HSE06@PBE predicts that the (11-20) surface of InGaAl2N4 (space group P3m1) (4.9 Å film) has an E_vac − E_CBM of 4.1 eV.
DFT (LDA) predicts that a neutral silicon-site vacancy (VSi) in SiGe (space group Imm2) (32-atom cell, Ge-rich growth conditions) (remark: doubtful: it includes the strain energy of another functional's geometry) has a formation energy E_f of 3.2 eV.
DFT-PBEsol predicts that a (11-20) slab of ferroelectric lithium metatantalate (film thickness 5.1 Å) has an E_vac − E_VBM of 6.4 eV.
DFT-r2SCAN gives the (001) surface of CuSe2 (space group Pa-3) (9.1 Å film) (remark: doubtful: it includes the strain energy of another functional's geometry) a γ_surf of 0.2 J m⁻².
DFT-r2SCAN gives WMoZrHf3N6 (space group R3) a DOS near EF (about ±0.4 eV) of 0.388 states/eV per atom.
DFT-PBE predicts that the (100) surface of Co2NiAl (space group I4/mmm) (3.6 Å film) has a γ_surf of 2.1 J m⁻².
MACE-MPA-0 (machine-learned potential) predicts that a neutral arsenic-site vacancy (VAs) (site 2 of 3) in Al3PAs2 (space group C222) (24-atom supercell, referenced to the pure elements) has a formation energy E_f of 3.5 eV.
HSE06@PBE predicts that an atomically thin sheet of Hg3AsSe3SI (space group P63mc) (1 layer thick) has a calculated min. direct gap of 2.688 eV.
SevenNet-l3i5 (machine-learned potential) gives AlGaTeO6 (space group P-421m) a bulk modulus of 183 GPa.
DFT (LDA) gives an atomically thin sheet of 1T-titanium(IV) selenide (thickness of 4 layers) an energy of cleavage of 0.3 J m⁻².
DFT (LDA) gives titanium orthosilicate (space group Cmmm) a cell parameter a of 6.189 angstrom, a b-axis lattice constant of 6.239 angstrom and a unit-cell edge length c of 2.764 angstrom.
DFT-PBE predicts that a (010) slab of diniobium pentoxide (space group Pmmn) (film thickness 19.3 Å) has an E_vac − E_CBM of 4.6 eV. In the lab, Nb2O5 (phase not stated) shows an electron affinity of 4.25 eV (from conduction band minimum versus vacuum).
LDA (VWN) predicts that Sc2Ge2SeS4 (space group P3m1) has a hole conductivity effective mass (directional harmonic mean) of 0.727 m0.
SevenNet-0 (machine-learned potential) gives GeSi2C2Sn (space group Cm) (remark: doubtful: it relaxed to a cell whose proportions differ from the given one's by over 8%) a Debye temperature from elastic constants of 426.3 K.
DFT-PBEsol gives a substitutional fluorine impurity at the oxygen site (FO) (site 2 of 3) in theta-aluminum(III) oxide (5.56% F substitution) a cell parameter a of 12.03 angstrom, a b-axis lattice constant of 2.894 angstrom, a unit-cell edge length c of 5.674 angstrom, an average of the 3 shortest interatomic distances from the doping site of 1.938 angstrom and an atomic volume change ΔΩ/Ω0 of 1.498 %.
PET-OMat-S (machine-learned potential) gives a neutral carbon interstitial (C_i) in HgTi2C2 (space group P4mm) (40-atom supercell, referenced to the pure elements) a formation energy E_f of 1.6 eV.
DFT-PBEsol gives zinc-blende indium monoantimonide a volume of 35 Å³ per atom. Measurements on it find a volume of 33.98 Å³/atom (diffraction).
DFT-PBE gives a (10-10) slab of Ti2Zr (space group P6/mmm) (film thickness 12.1 Å) (remark: doubtful: it includes the strain energy of another functional's geometry) a γ_surf of 2.0 J m⁻².
DFT-PBE predicts that a neutral aluminum antisite on the indium site (AlIn) in InAlZnSe4 (space group I-4) (supercell of 35 atoms) has a calculated maximum gap around the Fermi energy of 1.577 eV and a calculated occupied-unoccupied gap of 1.577 eV.
optB86b-vdW gives GaInO3 (space group R-3) a calculated maximum gap around the Fermi energy of 1.485 eV and a calculated occupied-unoccupied gap of 1.485 eV. In experiments on GaInO3 (β-Ga2O3 type, C2/m), the band gap is 3.3 eV (approximate).
PET-OMat-S (machine-learned potential) gives a neutral cobalt-site vacancy (VCo) (4-fold site) in cobalt(II,III) sulfide (space group I41/amd) (28-atom cell, Co-rich growth conditions) a formation energy E_f of 1.3 eV.
DFT-PBE predicts that a substitutional oxygen impurity at the nitrogen site (ON) in willemite-II trisilicon tetranitride (site fraction 1/16) (remark: doubtful) has a net spin magnetization integrated over the cell of 0.196 μ_B and a largest on-site spin moment of 0.012 μ_B.
DFT (LDA) predicts that In2GaP3 (space group P3m1) has a calculated maximum gap around the Fermi energy of 0.379 eV and a calculated occupied-unoccupied gap of 0.379 eV.
MACE-MPA-0 (machine-learned potential) predicts that SnSi7Ge8 (space group F-43m) has an enthalpy of formation of 0.1 eV per atom.